Computed values

With r2SCAN meta-GGA, we obtain for neutral antisite As on the Pd sublattice (AsPd) in CeMg2Si2-type Pd2BaAs2 (30-atom cell, from the pure elements) a formation energy E_f of 1.49 eV.
With DFT (PBEsol), we obtain for neutral antisite Hg on the Te sublattice (HgTe) (next to 3 Cd and 1 Hg) in ordered Cd0.5Hg0.5Te (R3m) (28-atom cell, from the pure elements) (remark: doubtful: it includes the strain energy of another functional's geometry) a formation energy E_f of 2.00 eV.
With DFT (PBEsol), we obtain for the neutral Sb vacancy (VSb) in ordered AlAs0.5Sb0.5 (P-4m2) (32-atom cell, from the pure elements) a formation energy E_f of 2.78 eV.
With DFT-LDA, we obtain for the neutral Te vacancy (VTe) in PtSeTe (P3m1) (27-atom cell) (remark: doubtful) an electronic DOS in a window of about ±0.4 eV centered on the Fermi energy of 0.415 states/eV per atom.
Calculations on Si incorporated on the Ga sublattice (SiGa) in Al2GaScO6 (R3) (1 in 4) with DFT (PBE) (remark: doubtful: it includes the strain energy of another functional's geometry) yield a substitution energy of 1.24 eV.
Calculations on a (110)-oriented surface of AlSc2Mg (Fm-3m) (9.7 Å film) with DFT (PBEsol) yield an average distance from each atom to its closest neighbor of 2.942 Å, a vertical distance between the film's topmost and bottommost nuclei of 8.167 Å and a closest atom–atom distance of 2.905 Å.
With DFT (PBE), we obtain for TaTiSi2 (R-3m) (remark: doubtful: it includes the strain energy of another functional's geometry) a heat of formation of -0.26 eV/atom.
Calculations on a (110)-oriented surface of cubic gallium(III) arsenide (22.4 Å film) with DFT (PBEsol) yield a calculated energy gap of 0.50 eV. When bulk GaAs (cubic, F-43m) is measured, the band gap is 1.42 eV (direct).
With DFT-LDA, we obtain for FeNiRbAs2 (I-4m2) (remark: doubtful: it includes the strain energy of another functional's geometry) a heat of formation of -0.32 eV/atom.
Calculations on a neutral Al vacancy (next to 1 N) in In2AlN2P (Cm) (36-atom cell) with DFT (PBEsol) (remark: doubtful: the moment doesn't fit the electron count, so bands are partly filled on this k-mesh) yield a cell spin magnetic moment of 0.556 μ_B and a maximum atom-resolved spin moment of 0.260 μ_B.
Calculations on a nanosheet of 2H-molybdenum(IV) telluride (P63/mmc) (3 layers) with r2SCAN+rVV10 yield a calculated energy gap of 1.02 eV. When MoTe2 (P63/mmc) is measured, the optical gap is 1.1 eV (nanostructure, 1 layer, absorption spectrum).
With DFT (PBEsol), we obtain for Ga incorporated on the Zn sublattice (GaZn) (12-fold site) in Zn13Sr (Fm-3c) (1 in 26) a lattice parameter a of 12.07 Å, an average of the 12 shortest interatomic distances from the doping site of 2.625 Å and a relative variation of the volume per atom of 0.825 %.
With HSE06@PBE, we obtain for a (010)-oriented surface of ordered In0.6Al0.2Ga0.2P (Cm) (8.1 Å film) a calculated energy gap of 1.95 eV.
With GFN1-xTB (tight binding), we obtain for ordered AlP0.5As0.5 (Pmn21) a K0 of 69 GPa.
Calculations on a nanosheet of stannous oxide (Pmn21) (2 layers) with HSE06@PBE yield a calculated minimum direct band gap of 3.280 eV. Experiment gives bulk SnO (P4/nmm) a smallest direct gap of 2.27 eV.
Calculations on VNbO4 (I41md) with PBE+U yield a maximum atom-resolved spin moment of 1.790 μ_B.